crystal; symmetry; method; result; experiment
NaTl2Fe3O6; P1; DFT-HSE06; calculated VBM–CBM gap 3.2 eV; -
CsSn; C2/c; DFT-HSE06; calculated minimum direct band gap 1.59 eV; -
K4ZnP2; R-3m; HSEsol; "calculated minimum direct band gap 1.68 eV; volumetric mass density 2.02 g/cc; E_hull (compound itself excluded from the hull) -60 meV/atom"; -
hexagonal Laves phase ZrMn2; -; BEEF-vdW; formation energy from the elements -0.2 eV atom⁻¹; formation enthalpy -66.6 kJ/mol, or -0.2301 eV/atom (high-temperature drop calorimetry)